Computed values

Q: What does r2SCAN meta-GGA give for Ag₂NiCo (space group P-6m2)?
A: The bulk modulus B is 134 GPa.

Task: estimate the LAK result for Si₃GeSn₂ (space group P3m1) (under biaxial strain of -3% in the (0001) plane).
Answer: electronic DOS in a window of about ±0.4 eV centered on the Fermi energy 0.156 states/eV per atom

Q: What does DFT (PBEsol) give for SrGaBO4 (space group Pnma)?
A: The m_h* (harmonic average over directions) is 1.937 m₀.

Task: estimate the MS-PBEl result for AgCuSn (space group I4/mmm).
Answer: formation energy 0.01 eV per atom

Q: What does DFT-LDA give for NbTaCaBaO₆ (space group F-43m) (keeping the BaSrTaNbO₆ lattice)?
A: The electronic DOS in a window of about ±0.2 eV centered on the Fermi energy is 0.247 states/eV per atom.

Q: What does DFT (PBEsol) give for Hg₂BeSSe₂ (space group Imm2)?
A: The bulk modulus B is 62 GPa.

Q: What does r2SCAN meta-GGA give for CsCl-type RuV (at p = 4 GPa)?
A: The average volume per atom is 13.1 Å³ per atom.
Experiment gives RuV (Pm-3m) at ambient pressure a volume of 13.50 Å³/atom (diffraction).

Q: What does r2SCAN meta-GGA give for NiCoRh₂Cr₂ (space group Pm)?
A: The average volume per atom is 11.7 Å³ per atom.

Q: What does SevenNet-l3i5 (machine-learned potential) give for W (space group Pm-3n) (+1% uniaxial strain along [111])?
A: The elastic strain energy is 0.954 meV per atom and the σ_uniaxial (tensile > 0) is 1.862 GPa.

Q: What does r2SCAN meta-GGA give for AgCa₂LiCl₆ (space group R3) (+2% equibiaxial strain in (0001), other strain components zero)?
A: The CBM effective mass is 0.53 m₀.

Q: What does r2SCAN meta-GGA give for Rb2Cu2TiS4 (space group P42/mcm) (-0.5% biaxial strain in the (001) plane)?
A: The computed min. direct gap is 2.102 eV.

Task: estimate the HSEsol result for CsCl-type tin monotelluride.
Answer: computed band gap 0.00 eV
When SnTe (Fm-3m) is measured, the band gap is 0.18 eV.

Q: What does HSE06 hybrid DFT give for PbPt₅P (space group P4/mmm)?
A: The computed band gap is 0.00 eV.

Q: What does EAM (force field) give for FeNi5 (space group Cmmm) (+3% uniaxial strain along [001])?
A: The average volume per atom is 11.1 Å³ per atom.

Task: estimate the M11-L result for BrI (space group F-43m).
Answer: electronic DOS in a window of about ±0.2 eV centered on the Fermi energy 2.967 states/eV per atom and mean carrier speed at the Fermi energy 1.755 10⁵ m/s

Q: What does r²SCAN+rVV10 give for MoNb₂Se₄Te₂ (space group P-6m2)?
A: The formation energy is -0.75 eV per atom.

Q: What does DFT-LDA give for BaRhO6I (space group P312)?
A: The m_h* (harmonic average over directions) is 4.342 m₀.

Task: estimate the r2SCAN meta-GGA result for LiGdS₂ (space group R-3m) (keeping the GdInS₂ lattice).
Answer: net spin moment 1.75 μB/atom

Task: estimate the r2SCAN meta-GGA result for RbHgCO3F (space group P-6m2).
Answer: crystallographic density D_x 5.629 g cm⁻³, mean nearest-neighbour distance 1.818 Å, cell length a 5.155 Å, lattice constant c 4.679 Å and mean bond length between the Hg site and its 8 nearest neighbours 2.524 Å

Task: estimate the DFT (PBEsol) result for GaMn₄V₃ (space group R-3m).
Answer: net spin moment 0.24 μB/atom

Task: estimate the SevenNet-l3i5 (machine-learned potential) result for GaFe₃Mg₂ (space group R-3m).
Answer: formation energy -0.07 eV per atom

Q: What does HSE06 hybrid DFT give for Zn₂Cd₂MgO₅ (space group C222)?
A: The optical reflectance for 589 nm light is 15.48 %, the n at 589 nm is 2.295, the absorption index k at 589 nm is 0.070, the n at 193 nm is 1.896 and the absorption index k at 193 nm is 0.422.

Q: What does r2SCAN meta-GGA give for iron(II) pyrophosphate (space group C2/m)?
A: The net spin moment is 0.73 μB/atom.

Q: What does GW (G₀W₀@r²SCAN) give for ZnPb₂S₂Se (space group Cmc2₁) (under biaxial strain of -0.5% in the (001) plane)?
A: The computed band gap is 1.50 eV.